Formula & Symmetry & System & Method & Remark & Result & experiment \\
\hline
RhSr$_{3}$Li & P6$_{3}$/mmc & - & r2SCAN+rVV10 & - & volume 38.4 Å³ per atom & - \\
V$_{2}$O$_{5}$ & P2$_{1}$/m & - & a learned potential, which relaxed it where DFT didn't & - & volume, as a learned potential alone relaxes it 11.20 Å³ per atom; formation energy, as a learned potential alone relaxes it -2.320 eV per atom; energy above rivals, as a learned potential alone relaxes it 7 meV per atom & - \\
tetragonal spinel Mn$_{2}$CuO$_{4}$ & - & - & r2SCAN+U & - & largest atomic moment 3.33 μB; magnetisation 1.10 T; size of the spin polarisation at Fermi level 100 %; lead of parallel spins over the best other order 63.5 meV per magnetic atom & - \\
P$_{2}$H$_{4}$S$_{2}$ & C2/c & - & r2SCAN+D4 & - & density 1.62 g/cm³; energy above competing phases 94 meV/atom & - \\
NaOH & P6$_{3}$/mcm & - & DFT (r2SCAN) & - & density 2.31 g/cm³; energy above competing phases 35 meV/atom; cohesive energy 3.49 eV/atom & NaOH (Cmcm): density 2.03 g/cm³, cohesive energy 999.75 kJ/mol (298 K) \\
AcLiCs$_{2}$Br$_{6}$ & Fm$\bar{3}$m & - & DD-r2SCANH with spin-orbit coupling & - & calculated band gap 7.05 eV & - \\
HfLu$_{2}$N$_{3}$Cl & P$\bar{6}$m2 & - & r2SCAN+rVV10 & - & density 9.13 g/cm³; energy above competing phases 20 meV/atom; cohesive energy 6.66 eV/atom & - \\
Co$_{4}$Cu$_{3}$NaO$_{12}$ & Im$\bar{3}$ & - & DFT (r2SCAN) & - & spin polarisation of the current, negative for the minority spin -100 % & - \\
CoCu$_{2}$O$_{3}$ & Pmmn & - & r2SCAN+U+rVV10 & - & energy of formation -0.93 eV per atom & - \\
HgSr$_{2}$P$_{2}$ & I4/mmm & - & r2SCAN+rVV10 & - & volume 30.6 Å³ per atom & - \\
ScLaOSe$_{2}$ & Pnma & - & r2SCAN+rVV10 & - & energy of formation -2.78 eV per atom & - \\
Zn$_{2}$Rh$_{4}$CsGe$_{2}$ & P4/mmm & - & DFT (r2SCAN) & - & volume 19.9 Å³ per atom & - \\
BeB$_{2}$O$_{4}$ & P$\bar{1}$ & - & hybrid DFT (HSE06) & - & volume 7.0 Å³ per atom & - \\
Fe$_{3}$LuBa$_{2}$O$_{8}$ & P4/mmm & - & r2SCAN+U & - & energy of formation -2.54 eV per atom & - \\
Bi2O2S & Pnnm & element: O & r2SCAN, harmonic & - & lowest optical phonon at Γ (negative if imaginary) by r2SCAN 17 cm⁻¹; highest phonon at Γ without the LO shift by r2SCAN 546 cm⁻¹; lowest phonon among the waves that double the cell (negative if imaginary) by r2SCAN 13 cm⁻¹; most imaginary phonon (negative, or 0 if there is none) by r2SCAN 0 cm⁻¹; top of the phonon spectrum by r2SCAN 546 cm⁻¹; mean phonon frequency by r2SCAN 214 cm⁻¹ & - \\
SnLi$_{5}$ & Cmcm & - & DFT-PBE & - & energy of formation -0.29 eV per atom & - \\
LiBO$_{2}$ & R32 & - & hybrid DFT (HSE06) & - & calculated band gap 6.62 eV & LiBO2 (P21/c): optical gap 7.56 eV (vacuum-UV transmission cutoff) \\
Co$_{2}$FeMn & Fm$\bar{3}$m & transition: Curie & r2SCAN linear response & - & mean-field Curie temperature by linear response 2263 K; Curie-Weiss temperature by linear response 1954 K; magnon bandwidth by linear response 1099 meV; spin-wave stiffness by linear response 568 meV Å² & - \\
Y2CuO4 & I4/mmm & - & r2SCAN+rVV10 & - & density 6.15 g/cm³; energy above competing phases 187 meV/atom; cohesive energy 6.30 eV/atom & - \\
Cs2NaInF6 & Fm-3m & - & DFT-PBEsol & - & density 4.91 g/cm³ & density 4.87 g/cm³ (K2NaCrF6 type, X-ray density) \\
Sr3Ho4O9 & R3 & - & DFT (r2SCAN) & 4f moments left out & net moment 0.00 μB per atom & - \\
KAgC2O5 & P1 & - & r2SCANh & - & calculated band gap 4.18 eV & - \\
CuHgO2 & I41/a & - & DFT (r2SCAN) & - & largest atomic moment 0.59 μB; magnetisation 0.00 T; lead of parallel spins over the best other order -34 meV per magnetic atom & - \\
CoAlB$_{2}$O$_{6}$ & R$\bar{3}$ & - & r2SCAN+U & - & energy of formation -2.46 eV per atom & - \\
Al$_{2}$Bi$_{3}$Te$_{3}$I$_{2}$Br$_{7}$ & Cm & - & r2SCAN+D4 & - & energy of formation -0.81 eV per atom & - \\
V$_{2}$OF$_{3}$ & Amm2 & - & r2SCAN+U & - & volume 11.7 Å³ per atom & - \\
ZnBa$_{2}$P$_{2}$ & Ibam & - & hybrid DFT (HSE06) & - & calculated band gap 1.26 eV & - \\
MnLiP & P4$_{2}$/mmc & - & r2SCAN+rVV10 & - & density 3.27 g/cm³; energy above competing phases 65 meV/atom; cohesive energy 3.57 eV/atom & MnLiP (MnLiP type, P4/nmm): density 3.05 g/cm³ (measured density) \\
CdY$_{2}$Li$_{2}$Te$_{5}$ & P3m1 & - & hybrid DFT (HSE06) & - & calculated band gap 1.59 eV & - \\
Cs2LiLaBi2 & P-4m2 & - & DFT (r2SCAN) & - & volume 43.7 Å³ per atom & - \\
Th2S3-type Ti2O3 & Pnma & - & DFT (r2SCAN) & - & bulk modulus 258 GPa & bulk modulus 258.3 GPa (powder, synchrotron X-ray diffraction under pressure) \\
MgAgCsI$_{4}$ & I222 & - & r2SCAN+rVV10 & - & net moment 0.00 μB per atom & - \\